DFT results

1. Ti3InS6 [P-3m1], neutral Ti vacancy (site 2 of 2), 30-atom cell, from the pure elements: vdW-DF-C09 (remark: doubtful: it includes the strain energy of another functional's geometry) E_f 4.13 eV
2. intermetallic Ti₂Ru₅Al₃(110) surface [P2/m], 8.3 Å thick: r2SCAN DOS near E_F (about ±0.2 eV) 0.599 states/eV per atom
3. Cd₃PbSe₂Te₂ [Cm], point defect Sb(Se) (4-fold site), 1 out of 8: PBEsol (remark: doubtful) total magnetic moment per cell 0.333 Bohr magnetons, max. atomic spin moment m_s 0.061 Bohr magnetons
4. Al₃Ga₅P₅As₃ [Pm], neutral point defect Ga(As) (site 1 of 3), 32-atom simulation cell: WC (remark: doubtful) total magnetic moment per cell 0.425 Bohr magnetons, max. atomic spin moment m_s 0.044 Bohr magnetons
5. PtSbAs [P213], (001) surface, 12.4 Å film: revTPSS VBM depth below vacuum 4.80 eV
6. BaCa [R-3m], Sr substituting for Ca, 1 in 16: vdW-DF2 (remark: doubtful: it includes the strain energy of another functional's geometry) energy of substitution -0.09 eV
7. hafnium zirconium carbide Hf₂ZrC₃ [I4/mmm]: vdW-DF3-opt2 DOS near E_F (about ±0.2 eV) 0.141 states/eV per atom
8. WRuNi2 [I-4m2]: PET-OMat-S (machine-learned potential) ΔH_f -0.04 eV/atom
9. hafnium vanadium nitride Hf₃VN₄ [Pm3̄m]: HSE06 (remark: not the ground state; doubtful: it includes the strain energy of another functional's geometry) ΔH_f -1.73 eV/atom
10. strontium magnesium iridium oxide SrMgIrO₆ [P312]: MACE-MPA-0 (machine-learned potential) elastic tensor component C44 29.28 GPa, Poisson's ratio from the Hill-averaged bulk and shear moduli 0.337, aggregate compressional wave velocity V_P 4.737 km s⁻¹, transverse acoustic velocity v_T in polycrystalline form 2.352 km s⁻¹, Debye temperature derived from elastic moduli 322.2 K
11. Hf₃B₂Bi [P6₃/mmc], neutral point defect Nᵢ, 36-atom simulation cell, with respect to the elemental phases: r2SCAN+SOC (remark: doubtful: it includes the strain energy of another functional's geometry) E_f -1.00 eV
12. intermetallic BaYIn₂(110) surface [P4/mmm], 5.5 Å thick: r2SCAN+SOC work function Φ 2.96 eV
13. intermetallic Co₂PtNi₃Al₆, (100) surface slab, approximately 12 Å in thickness, {102}-oriented in the parent tetragonal frame, ruthenium in place of the outermost cobalt: HSE06 magnetization M 0.15 μ_B/atom
14. barium copper manganese selenide BaCuMnSe₃ [Cmcm]: PBEsol+DMFT maximum dynamically screened moment of a d shell in the paramagnetic state 4.042 Bohr magnetons, maximum instantaneous local moment of a d shell 4.145 Bohr magnetons
15. strontium actinium iron oxide SrAcFeO₄ [I4mm], neutral point defect V(Fe), 35-atom simulation cell, with respect to the elemental phases: PBEsol (remark: doubtful) E_f 1.59 eV
16. MgIn2 [Cm], (010) surface, 5.0 Å film: PBEsol surface energy 0.57 J m-2
17. zinc cadmium sulfide ZnCd₇S₈ [Cm]: PBEsol ΔH_f -0.63 eV/atom
18. Cs3H2F [Immm], (001) surface, 6.5 Å film: SCAN+rVV10 VBM depth below vacuum 3.02 eV
19. NaLiMnBr2Cl2 [Pm]: PBEsol (remark: doubtful) hole effective mass m_h* harmonically averaged over directions 1.844 m₀
20. intermetallic Ta₁₁Nb(010) surface [Cmmm], 13.9 Å thick: r2SCAN average nearest-neighbor distance 2.804 Å, distance between the top and bottom atomic planes of the slab 11.54 Å, closest atom–atom distance 2.773 Å
21. hafnium titanium nitride Hf₃Ti₅N₈ [R3̄m]: PET-OMat-S (machine-learned potential) ΔH_f -1.77 eV/atom
22. scandium hafnium nitride ScHf₂N₃ [P3̄m1]: PET-OMAD-S (machine-learned potential) ΔH_f -2.05 eV/atom
23. intermetallic ZrCuGa [Imm2], neutral point defect V(Cu), 24-atom simulation cell: rev-vdW-DF2 DOS near E_F (about ±0.4 eV) 0.686 states/eV per atom
24. Lu2Si2O7 [P21/c], (010) surface, 10.6 Å film: vdW-DF2 theoretical lowest direct band-gap energy E_dir 3.780 eV; vs experimental value: bulk Lu2Si2O7 (C2/m): optical gap = 7.15 eV (10 K, exciton peak in synchrotron VUV luminescence excitation)
25. intermetallic BaAu₂Sn₂(100) surface [P4/nmm], 9.5 Å thick: vdW-DF3-opt2 DOS near E_F (about ±0.2 eV) 0.563 states/eV per atom
26. intermetallic Fe₃Pt₄In [Pmmm]: HSE06 magnetization M 1.42 μ_B/atom
27. Pb6SSe2Te3 [P1], neutral Pb vacancy (next to 4 Se and 2 Te), 24-atom cell, from the pure elements: r2SCAN (remark: doubtful: it includes the strain energy of another functional's geometry) E_f 2.02 eV
28. yttrium carbide Y₂C, (112̄0) surface slab, t ≈ 7 Å, outermost Y atoms replaced with Sc: HSE06 theoretical bandgap energy 0.00 eV
29. YScAsTe [R3m], (11-20) surface, 10.0 Å film: r2SCAN+D3(BJ)-ATM surface energy 1.21 J m-2
30. CoPd2 [C2/m]: PBEsol cell volume per atom 13.4 Å3/atom
31. intermetallic Ti₂Ta₃NbMn₆ [I4mm]: GAM (remark: doubtful) magnetization M 0.13 μ_B/atom
32. SiS2 [P21/c]: rVV10 cell volume per atom 23.1 Å3/atom; vs experimental value: SiS2 (I-42d): volume = 21.34 Å³/atom (diffraction)